Simulation summary

r2SCAN run on tetragonal Hf-Ru-Rh compound Hf₆RuRh in I4/mmm finished: atomic volume = 19.5 Å^3/atom
SevenNet-l3i5 (machine-learned potential) run on rhombohedral Pt-Ni-Cd compound PtNi₂Cd₄ in R3̄m finished: atomic volume = 19.5 Å^3/atom
r2SCAN+rVV10 run on rhombohedral GeAs₂Te₄ in R3̄m, -1% equibiaxial strain in (0001) finished: atomic volume = 27.5 Å^3/atom
r2SCAN run on tetragonal Y₂OsPt₃Si₄ (yttrium osmium platinum silicide) in P4̄m2, -1.2% equibiaxial strain in (001) finished: atomic volume = 16.7 Å^3/atom
rev-vdW-DF2 run on monoclinic PdAgBr₆ (palladium silver bromide) in C2/m, +0.5% equibiaxial strain in (001) finished: atomic volume = 28.4 Å^3/atom
HSE06 run on FeCuC5N6O in I4mm finished: atomic volume = 19.9 Å^3/atom
PBEsol run on CdSnO3 in R-3c finished: atomic volume = 12.4 Å^3/atom
rev-vdW-DF2 run on β-TeO2 in Pbca, -1.6% uniaxial strain along [001] finished: atomic volume = 15.1 Å^3/atom; vs measured: unstrained TeO2 (Pbca): volume = 15.36 Å³/atom (diffraction)
r2SCAN run on hexagonal Ba₂Cu₂PAs in P6̄m2, +1.5% equibiaxial strain in (101̄0) finished: atomic volume = 24.8 Å^3/atom
PET-MAD-S 1.6 (machine-learned potential) run on rhombohedral HgZn₄Te₅ (mercury zinc telluride) in R3m, uniaxial [0001] strain of -1% finished: atomic volume = 29.7 Å^3/atom
PBEsol run on NaFeF3 in Cmcm, -1% uniaxial strain along [010] finished: atomic volume = 11.4 Å^3/atom; vs measured: unstrained NaFeF3 (Cmcm): volume = 11.95 Å³/atom (300 K, diffraction)
HSE06 run on Cu3PSe4 in Pmn21 finished: atomic volume = 20.8 Å^3/atom; vs measured: volume = 20.45 Å³/atom (diffraction)
PBEsol run on tetragonal zircon BiVO₄, +1.2% equibiaxial strain in (001) finished: atomic volume = 14.5 Å^3/atom; vs measured: unstrained BiVO4 (I41/amd): volume = 14.63 Å³/atom (diffraction)
vdW-DF-cx run on monoclinic NbOBrI₂ in C2/m, at p = 2 GPa finished: atomic volume = 26.1 Å^3/atom
PBEsol run on rhombohedral HgZn₃S₂Se₂ in R3m, +2% equibiaxial strain in (0001) finished: atomic volume = 22.8 Å^3/atom
MACE-MPA-0 (machine-learned potential) run on hexagonal FeGe in P6/mmm, uniaxial [0001] strain of -3% finished: atomic volume = 13.9 Å^3/atom; vs measured: unstrained FeGe (P213): volume = 12.89 Å³/atom (diffraction)